Computed values

Crystal; Space group; System; Functional; Remark; Result; measured
Ir4Sn7Pb; #215; -; PET-MAD-S 1.6 (machine-learned potential); -; "Voigt–Reuss–Hill shear modulus 33.40 GPa; VRH-averaged elastic modulus E 90.59 GPa; frequency of the highest optical mode at Γ in the computed cell 174.9 cm⁻¹; energy relative to the composition-weighted average of IrSn2 and IrPb2 in their Fm-3m forms 8.088 meV per atom; Poisson's ratio from the Hill-averaged bulk and shear moduli 0.356; v_L (polycrystal) 3.619 km/s"; -
BaSr2ZrSn2O9; #156; -; HSE06; -; theoretical electronic band gap 4.83 eV; -
GeInSbSe; #156; in the GeGaSbSe lattice; BEEF-vdW; -; minimum optical phonon frequency ω_min at the Γ point (imaginary modes negative) 40.76 cm⁻¹; -
MnCoNi2Te8; #12; -; HSE06; not the ground state; magnetization M 0.28 μB/atom; -
RbZnAs; #187; -; PBEsol; without LO-TO splitting; highest-frequency Γ mode without LO–TO splitting 238 cm⁻¹; -
KTlS5; #8; -; LDA; -; minimum optical phonon frequency ω_min at the Γ point (imaginary modes negative) 45.06 cm⁻¹; -
TiTa2W3N6; #156; -; PET-OMat-S (machine-learned potential); -; V/N 10.5 Å³ per atom; -
WAs2; #12; +3% [010] uniaxial strain, lateral dimensions fixed; PBEsol; without LO-TO splitting; highest-frequency Γ mode without LO–TO splitting 284 cm⁻¹; -
CuAu-ordered Ga0.5Al0.5N; -; -; PBEsol; -; "minimum optical phonon frequency ω_min at the Γ point (imaginary modes negative) 251.5 cm⁻¹; isotropic average of the lattice thermal conductivity tensor at room temperature 135.6 W m-1 K-1; basal-plane (⊥ c) lattice thermal conductivity at room temperature 148.2 W m-1 K-1; mean phonon thermal conductivity κ_ph at room temperature, excluding phonon-isotope scattering 144.5 W m-1 K-1"; -
Ga2NP; #160; -; LDA; -; theoretical electronic band gap 0.00 eV; -
Sc2Cu3Ga; #166; -; r²SCAN; -; V/N 15.3 Å³ per atom; -
In4Sn4BiSb3; #215; -; HSE06; doubtful; DOS near E_F (about ±0.4 eV) 0.418 states/eV per atom; -
Pd3Pt5B4; #8; -; HSE06; -; formation enthalpy -0.41 eV/atom; -
ZrTi5N6; P4/mmm; -; HSE06; -; V/N 9.8 Å³ per atom; -
Ge13C; #119; -1% biaxial strain parallel to (001); GFN1-xTB (tight binding); -; "DOS near E_F (about ±0.4 eV) 0.101 states/eV per atom; ΔE vs. the undeformed cell 1.748 meV per atom; direction-averaged in-plane stress σ_ip (positive for tension) -1.226 GPa"; -
Ti2RhSi2; #127; -; HISS; -; theoretical electronic band gap 0.00 eV; -
MgBi4O8; #2; +2% equibiaxial strain in (001), other strain components zero; PET-OMAD-S+D3(BJ) (machine-learned potential); -; "ΔE vs. the undeformed cell 8.324 meV per atom; direction-averaged in-plane stress σ_ip (positive for tension) 4.309 GPa"; -
GeSi5; I-4m2; -0.8% uniaxial strain along [001]; B1WC; -; theoretical electronic band gap 1.11 eV; -
WAu; #67; -; mBEEF; -; formation enthalpy 0.22 eV/atom; -
FePtCu2; #99; -; EAM (force field); -; minimum optical phonon frequency ω_min at the Γ point (imaginary modes negative) 99.95 cm⁻¹; -
Ti2GaN; R3m; -; rSCAN; -; "DOS near E_F (about ±0.2 eV) 0.441 states/eV per atom; average band velocity magnitude at E_F 3.637 10⁵ m/s"; -
NaCd2GaO4; #121; -; PBEsol; -; bulk modulus 82 GPa; -
ceria (CeO2); Fm-3m; +1.5% uniaxial strain along [001], other dimensions held; M05; -; theoretical lowest direct band-gap energy E_dir 4.465 eV; unstrained CeO2 (cubic fluorite, Fm-3m): smallest direct gap = 3.27 eV (powder, UV-vis absorption)
Ga5NPAs3; #8; -; PET-OMat-S (machine-learned potential); -; Θ_D (elastic) 369.1 K; -